Calculated properties

AlNbO₄ [Pnc2], [100] axis strained uniaxially by +0.8%
functional: vdW-DF-cx
elastic strain energy: 0.561 meV/atom
uniaxial normal stress (compression negative): 2.462 GPa

TiPtCu [P6̄m2]
functional: r2SCAN+SOC
enthalpy of formation: -0.53 eV per atom

MgSc₂CSn [P4/mmm]
functional: DFT (r2SCAN)
N(E) within ~0.2 eV of E_F: 0.106 states/eV per atom
Drude plasma energy ħω_p averaged over directions: 2.002 eV
bare in-plane plasma frequency ω_p,ab: 1.849 eV
Drude ħω_p (c-axis component): 2.276 eV
product of resistivity and electron mean free path, averaged over directions: 67.55 10⁻¹⁶ Ω m²
basal-plane ρλ: 77.61 10⁻¹⁶ Ω m²

V10CoNi [C2/m]
functional: BEEF-vdW
N(E) within ~0.4 eV of E_F: 1.279 states/eV per atom

VTiCN [P2/m]
functional: TM
N(E) within ~0.2 eV of E_F: 0.412 states/eV per atom

CdO [F4̄3m], at 6 gigapascals
functional: DFT (r2SCAN)
remark: without LO-TO splitting
highest phonon wavenumber at q = 0 (without LO–TO splitting): 378 cm^-1
experiment: CdO (rocksalt, Fm-3m) at ambient pressure: highest zone-centre phonon = 262 cm⁻¹ (infrared measurements)

Ta₄C₃Si [Pmm2]
functional: HISS+SOC
cell volume per atom: 12.7 Å^3/atom

TiMn2 [I4/mmm]
functional: hybrid DFT (HSE06)
N(E) within ~0.2 eV of E_F: 0.252 states/eV per atom
average electron speed at the Fermi level: 4.427 10⁵ m/s

CsNa₂As [Fm3̄m]
functional: AM05
conduction-band effective mass: 0.07 m₀

Ta₃WNi₂ [Fmm2]
functional: DFT (r2SCAN)
N(E) within ~0.4 eV of E_F: 0.800 states/eV per atom
max. Γ phonon freq. (computed cell): 353.1 cm^-1
energy of mixing ΔE_mix (reference states: W₂Ni and Ta₂Ni, both in space group I4/mcm): -13.49 meV/atom

TiV2O4 [Imma]
functional: DFT (r2SCAN)
lowest ω_opt(Γ) (< 0 if imaginary): 158.7 cm^-1

ScZr₂NbO₈ [I4̄]
functional: r2SCANh
computed E_g: 4.59 eV

LiInTe2 [P-3m1], +1.5% uniaxial strain along [11-20]
functional: DFT (r2SCAN)
remark: without LO-TO splitting
highest phonon wavenumber at q = 0 (without LO–TO splitting): 235 cm^-1

MgSiS3 [R-3]
functional: evGW0@r2SCAN
computed direct band gap: 3.334 eV

Ca₂PCl [R3̄m]
functional: DFT (PBEsol)
static dielectric constant κ: 14.1

LaPdGa5 [P4/mmm]
functional: PET-OMAD-S (machine-learned potential)
cell volume per atom: 19.0 Å^3/atom

NaBiHf₂O₆ [R3], [112̄0] axis strained uniaxially by +2%
functional: r2SCANh
computed direct band gap: 4.426 eV

AuInSb2 [P4mm]
functional: DFT (r2SCAN)
ρ_calc: 9.490 g/cc
mean distance to the closest neighbouring atom: 3.081 Å
lattice parameter a: 3.494 Å
c-axis lattice parameter: 7.961 Å
first-shell ⟨d⟩ at the Sb site: 3.333 Å

BaMg₂P₂O₈ [P3̄]
functional: mBEEF
enthalpy of formation: -3.08 eV per atom

Cd3Ga3Sb3Se2S [Cm]
functional: hybrid DFT (HSE06)
max. Γ phonon freq. (computed cell): 296.8 cm^-1
energy of mixing ΔE_mix (reference states: CdGaSbSe and CdGaSbS, both in space group R3m): -0.058 meV/atom

CsKHgSe₂ [I4̄m2]
functional: LAK
enthalpy of formation: -0.78 eV per atom

Ti₃Au [Cmcm]
functional: DFT (PBEsol)
N(E) within ~0.2 eV of E_F: 1.097 states/eV per atom

In₄BiSb₃ [I4mm]
functional: DFT-LDA
lowest ω_opt(Γ) (< 0 if imaginary): 34.13 cm^-1

HfTiSi [P4/nmm], [110] axis strained uniaxially by +1.6%
functional: hybrid DFT (HSE06)
remark: without LO-TO splitting
highest phonon wavenumber at q = 0 (without LO–TO splitting): 363 cm^-1